ZrCuSiAs-type LaMnAsO (P4/nmm): theory against experiment

### Electronic dielectric constant
| source | value | notes |
|---|---|---|
| r²SCAN and HSE06 | 7.8 | calculated |
| DFT-HSE06 | 7.8 | calculated |
| r²SCAN shifted to the HSE06 gap | 8.38 | calculated |
| expt. | 8 | tetragonal, ceramic, 294 K, spectroscopic ellipsometry |

### Band gap
| source | value | notes |
|---|---|---|
| r²SCANh | 1.75 eV | calculated |
| DFT-r2SCAN | 1.02 eV | calculated |
| r²SCAN+rVV10 | 1.00 eV | calculated |
| DFT-HSE06 | 1.74 eV | calculated |
| GW (G₀W₀@r²SCAN) | 1.53 eV | calculated |
| expt. | 1.1 eV | ZrCuSiAs type, approximate value |